Na3BaNiBi5 (#129); r²SCAN+rVV10; atomic volume: 28.6 Å3/atom
HgZnSiSe4 (#82); r²SCAN+rVV10; atomic volume: 24.4 Å3/atom
CrFe3Si4 (Im-3m); r2SCAN; atomic volume: 10.5 Å3/atom
YScTe3Se (P-1); r2SCAN; atomic volume: 29.6 Å3/atom
K4Pr2Se2S5 (P2); r2SCAN; atomic volume: 29.1 Å3/atom
GaSI7 (Pc); HSEsol; atomic volume: 42.6 Å3/atom
Mg2Ga2(CN2)5 (#2); r²SCANh; atomic volume: 11.0 Å3/atom
Sc3O (#182); r2SCAN; atomic volume: 17.8 Å3/atom
Mg7Mn3V3O13 (R3); r2SCAN; atomic volume: 9.8 Å3/atom
InGaAl5Sb5As2 (#1); r2SCAN; atomic volume: 28.0 Å3/atom
α-copper(II) orthovanadate; r²SCAN+U; atomic volume: 11.9 Å3/atom; vs expt.: volume = 11.98 Å³/atom (diffraction)
ZrNb2C3 (#164); r2SCAN; atomic volume: 11.8 Å3/atom
cuprite dicopper oxide; r²SCAN+rVV10; atomic volume: 12.6 Å3/atom; vs expt.: volume = 12.96 Å³/atom (diffraction)
Gd2ZrO5 (#63); r2SCAN; atomic volume: 16.2 Å3/atom
La2O2Te3I2 (#164); r²SCAN+rVV10; atomic volume: 29.7 Å3/atom
PtBe4Al (#216); r2SCAN; atomic volume: 9.9 Å3/atom
ordered Sn0.5Ge0.5F3 (#148); r²SCAN+rVV10; atomic volume: 12.1 Å3/atom
ordered In0.5Ga0.125Al0.375TeI0.5Br0.5 (#156); r²SCAN+rVV10; atomic volume: 35.9 Å3/atom
Ac2Ge2O7 (#227); r2SCAN; atomic volume: 13.2 Å3/atom
CuBeSi3As5 (#1); r2SCAN; atomic volume: 19.9 Å3/atom
GeBrCl2 (#15); r²SCAN+rVV10; atomic volume: 24.9 Å3/atom
PtBi6Te2 (#164); r²SCAN+D4; atomic volume: 32.1 Å3/atom
Ta2V4O9 (#60); r²SCAN+U; atomic volume: 11.2 Å3/atom
La3RuN5 (P4/ncc); r²SCAN+rVV10; atomic volume: 15.4 Å3/atom
VB2O4 (Pbcn); r²SCAN+U; atomic volume: 10.1 Å3/atom
Sc3ZrN3 (I-43m); r2SCAN; atomic volume: 13.3 Å3/atom
Pb2DyTaO6 (P21/c); r2SCAN; atomic volume: 14.6 Å3/atom
Sc2MoC3 (#164); r2SCAN; atomic volume: 11.6 Å3/atom
tungsten(IV) oxide (#225); r²SCAN+U; atomic volume: 10.1 Å3/atom; vs expt.: WO2 (P21/c): volume = 11.09 Å³/atom (diffraction)
Ta4CrSi3 (#140); r2SCAN; atomic volume: 15.1 Å3/atom
Ti2SeS3 (P-3m1); r2SCAN; atomic volume: 21.0 Å3/atom
K4Sr3Bi(CO3)4SF3 (#25); rev-vdW-DF2; atomic volume: 16.8 Å3/atom